Within PBEsol, Ba2OsRhO6 (space group R-3) is found to have a reflectivity at 589 nm of 43.26 %, a refractive index at 589 nm of 0.933, an absorption index k at 589 nm of 1.685, a refractive index at 193 nm of 1.660 and an absorption index k at 193 nm of 0.972.

Within mBEEF, ordered Ba0.5Sr0.5Ta0.5Nb0.5O3 (space group F-43m) is found to have a reflectivity at 589 nm of 44.48 %, a refractive index at 589 nm of 0.339, an absorption index k at 589 nm of 0.806, a refractive index at 193 nm of 2.405 and an absorption index k at 193 nm of 1.201.

TiAu4Zn3 (space group Cmmm) was studied in PBEsol, where its reflectivity at 589 nm equals 63.20 %, its refractive index at 589 nm equals 2.759, its absorption index k at 589 nm equals 3.983, its refractive index at 193 nm equals 1.204 and its absorption index k at 193 nm equals 1.786.

Within PBEsol, ordered Mg0.25Cd0.75Te (space group Pm-3m) is found to have a reflectivity at 589 nm of 42.58 %, a refractive index at 589 nm of 4.611, an absorption index k at 589 nm of 0.798, a refractive index at 193 nm of 1.280 and an absorption index k at 193 nm of 2.260.

Co6TiSi4 (space group P-6m2) was studied in PBEsol, where its reflectivity at 589 nm equals 53.07 %, its refractive index at 589 nm equals 3.144, its absorption index k at 589 nm equals 3.103, its refractive index at 193 nm equals 1.988 and its absorption index k at 193 nm equals 2.287.

Within r2SCAN, Ba2SnTeS6 (space group Pmn2_1) is found to have a reflectivity at 589 nm of 30.84 %, a refractive index at 589 nm of 3.467, an absorption index k at 589 nm of 0.313, a refractive index at 193 nm of 1.923 and an absorption index k at 193 nm of 1.922.

Within r2SCAN, Sc3CuCd3Si2 (space group P-62m) is found to have a reflectivity at 589 nm of 51.67 %, a refractive index at 589 nm of 3.991, an absorption index k at 589 nm of 2.849, a refractive index at 193 nm of 1.037 and an absorption index k at 193 nm of 2.270.

Within v2-sregTM, CsCl-type RuAl (remark: doubtful) is found to have a reflectivity at 589 nm of 44.37 %, a refractive index at 589 nm of 1.104 and an absorption index k at 589 nm of 1.874.

Within PBEsol, rock-salt CdTe (space group Fm-3m) is found to have a reflectivity at 589 nm of 44.09 %, a refractive index at 589 nm of 4.682, an absorption index k at 589 nm of 1.099 and a refractive index at 193 nm of 1.607. Experimentally, CdTe (F-43m) has a refractive index of 2.84 (at 1000 nm, 295 K).

Within TM, Ba2LiAg3In2Ge2 (space group Pmm2) is found to have a reflectivity at 589 nm of 53.15 %, a refractive index at 589 nm of 1.810, an absorption index k at 589 nm of 2.749, a refractive index at 193 nm of 0.902 and an absorption index k at 193 nm of 1.616.

Within r2SCAN, NbWMo2Si2Ge6 (space group Imm2) is found to have a reflectivity at 589 nm of 56.25 %, a refractive index at 589 nm of 5.562, an absorption index k at 589 nm of 2.792, a refractive index at 193 nm of 2.650 and an absorption index k at 193 nm of 3.635.

rock-salt ZrN (space group Fm-3m) was studied in v2-sregTM, where its reflectivity at 589 nm equals 93.69 %, its refractive index at 589 nm equals 0.176, its absorption index k at 589 nm equals 3.125, its refractive index at 193 nm equals 2.558 and its absorption index k at 193 nm equals 1.645.

Within MS2, D03 WTa3 (remark: doubtful) is found to have a reflectivity at 589 nm of 49.46 %, a refractive index at 589 nm of 2.933, an absorption index k at 589 nm of 2.783 and an absorption index k at 193 nm of 3.643.

Cl substituting for N in BN (space group F-43m) (1 in 16) was studied in PBEsol, where its reflectivity at 589 nm equals 26.49 %, its refractive index at 589 nm equals 1.429, its absorption index k at 589 nm equals 1.370, its refractive index at 193 nm equals 2.483 and its absorption index k at 193 nm equals 0.194.

Within TPSS, Hf2As (space group P4/nmm) (remark: doubtful) is found to have a reflectivity at 589 nm of 50.48 % and an absorption index k at 589 nm of 2.849.

Within PBEsol, Rh6CoNiAl8 (space group I4/mmm) is found to have a reflectivity at 589 nm of 47.70 %, an absorption index k at 589 nm of 2.641, a refractive index at 193 nm of 2.198 and an absorption index k at 193 nm of 1.826.

Within HSE06+BSE, ordered BiTa0.5Nb0.5O4 (space group P2) is found to have a reflectivity at 589 nm of 19.88 % and a refractive index at 589 nm of 2.610.

Within SCAN, BePb3S4 (space group P-43m) is found to have a reflectivity at 589 nm of 30.57 %, a refractive index at 589 nm of 2.963, an absorption index k at 589 nm of 1.168, a refractive index at 193 nm of 1.144 and an absorption index k at 193 nm of 1.771.

Cd_{Cu} (site 2 of 2) in kesterite-type Cu2ZnGeTe4 (25% Cd doping) was studied in r2SCAN, where its reflectivity at 589 nm equals 29.12 %, its refractive index at 589 nm equals 3.155, its refractive index at 193 nm equals 1.568 and its absorption index k at 193 nm equals 2.150.

Within AM05, CdSe (space group P4_2/mnm) (remark: doubtful: the k-mesh, or the interpolation on it, may be too coarse) is found to have a reflectivity at 589 nm of 23.20 %, a refractive index at 589 nm of 2.803 and an absorption index k at 589 nm of 0.369. As measured, CdSe (P63mc) has a refractive index of 2.5 (infrared transparency range).

Ba2Mg6Si3 (space group P-62m) was studied in SCAN+rVV10, where its reflectivity at 589 nm equals 50.95 %, its refractive index at 589 nm equals 4.281, its absorption index k at 589 nm equals 2.650, its refractive index at 193 nm equals 0.613 and its absorption index k at 193 nm equals 1.670.

Within r2SCAN, h-ScRuSi is found to have a reflectivity at 589 nm of 49.57 %, a refractive index at 589 nm of 3.518, an absorption index k at 589 nm of 2.737, a refractive index at 193 nm of 1.707 and an absorption index k at 193 nm of 2.187.

Mg2NbSb3 (space group Cmcm) was studied in TASK, where its reflectivity at 589 nm equals 48.69 %, its absorption index k at 589 nm equals 2.719, its refractive index at 193 nm equals 1.491 and its absorption index k at 193 nm equals 2.228.

Cd2Si (space group Fm-3m) was studied in SCAN, where its reflectivity at 589 nm equals 55.61 %, its absorption index k at 589 nm equals 3.346 and its absorption index k at 193 nm equals 1.921.